Computed values

ThGeS (I4/mmm, No. 139); r2SCAN meta-GGA; calculated E<sub>gap</sub>: 0.00 eV
K<sub>2</sub>Zr(BO<sub>3</sub>)<sub>2</sub> (R-3m, No. 166); HSE06 hybrid DFT; calculated E<sub>gap</sub>: 5.30 eV
IrSiSb (Pmn21); HSE06 hybrid DFT; calculated E<sub>gap</sub>: 0.00 eV
Li<sub>8</sub>Bi<sub>2</sub>O<sub>7</sub> (C2/m, No. 12); r2SCAN meta-GGA; calculated E<sub>gap</sub>: 3.27 eV
KSb<sub>2</sub>O<sub>3</sub>I (R3m, No. 160); HSE06 hybrid DFT; calculated E<sub>gap</sub>: 3.32 eV
K<sub>2</sub>Cd<sub>3</sub>As<sub>4</sub> (Ibam, No. 72); HSE06 hybrid DFT; calculated E<sub>gap</sub>: 0.00 eV
Co3MnF12 (P-1); HSE06 hybrid DFT; calculated E<sub>gap</sub>: 2.03 eV
InAlSiSe<sub>4</sub> (I-4, No. 82); r2SCAN meta-GGA; calculated E<sub>gap</sub>: 1.82 eV
NbVO<sub>4</sub> (P-42<sub>1</sub>m, No. 113); r²SCAN+rVV10; calculated E<sub>gap</sub>: 0.39 eV
Lu<sub>2</sub>HgF<sub>8</sub> (C2/m, No. 12); HSE06 hybrid DFT; calculated E<sub>gap</sub>: 5.17 eV
Ti2N2IBr (Pmm2); r2SCAN meta-GGA; calculated E<sub>gap</sub>: 0.14 eV
KFeTeO<sub>6</sub> (Imma, No. 74); r²SCAN+rVV10; calculated E<sub>gap</sub>: 0.83 eV
HgI<sub>2</sub> (Pa-3, No. 205); HSE06 hybrid DFT; calculated E<sub>gap</sub>: 2.78 eV [measured: HgI2 (tetragonal, P42/nmc): band gap = 2.13 eV (298 K)]
NaLiS (Pnma, No. 62); DD-r²SCANH; calculated E<sub>gap</sub>: 5.67 eV
SrCaSn (P-62m); DFT (PBE); calculated E<sub>gap</sub>: 0.00 eV
AgAsP<sub>2</sub>S<sub>6</sub> (P-31c, No. 163); r²SCAN+rVV10; calculated E<sub>gap</sub>: 1.54 eV
CsCl-type MnHg (Pm-3m, No. 221); r2SCAN meta-GGA; calculated E<sub>gap</sub>: 0.00 eV [measured: band gap = 0 eV (metallic, no gap)]
YMg<sub>2</sub>Rh<sub>4</sub>Bi (P4/mmm, No. 123); r2SCAN meta-GGA; calculated E<sub>gap</sub>: 0.00 eV
RbCu<sub>2</sub>Br<sub>3</sub> (Cmcm, No. 63); r2SCAN meta-GGA; calculated E<sub>gap</sub>: 2.13 eV
ilmenite AgSbO<sub>3</sub> (R-3, No. 148); r²SCAN+rVV10; calculated E<sub>gap</sub>: 0.59 eV [measured: band gap = 2.5 eV (ilmenite, ceramic, 300 K, spectroscopic ellipsometry)]
Li<sub>3</sub>AuS<sub>2</sub> (Ibam, No. 72); HSE06+D3; calculated E<sub>gap</sub>: 2.47 eV
KCaPdSb (Pnma); HSE06 hybrid DFT; calculated E<sub>gap</sub>: 0.34 eV
BiSnBr<sub>2</sub> (P-3m1, No. 164); HSE06 hybrid DFT; calculated E<sub>gap</sub>: 0.36 eV
RbY<sub>2</sub>Te<sub>5</sub> (Fmm2, No. 42); r²SCAN+rVV10; calculated E<sub>gap</sub>: 0.00 eV